DFT results

hexagonal Ge2Bi2Te5 (P-3m1), -2.4% biaxial strain in the (0001) plane / r²SCAN+rVV10 / volume per atom 30.4 A^3/atom
C16H2Br2F10N4 (P-1) / rVV10 / volume per atom 12.1 A^3/atom; vs experiment: volume 12.45 Å³/atom (100 K, diffraction)